Computed values

When the (111) surface of cuprite (Cu2O) (12.2 Å thick film) is calculated with r2SCAN meta-GGA, the valence band maximum below the vacuum level is 4.78 eV. Experimentally, it has an ionisation energy of 5.62 eV (cuprite, simple cubic, (111) face, 300 K, photoemission with 6 eV laser light).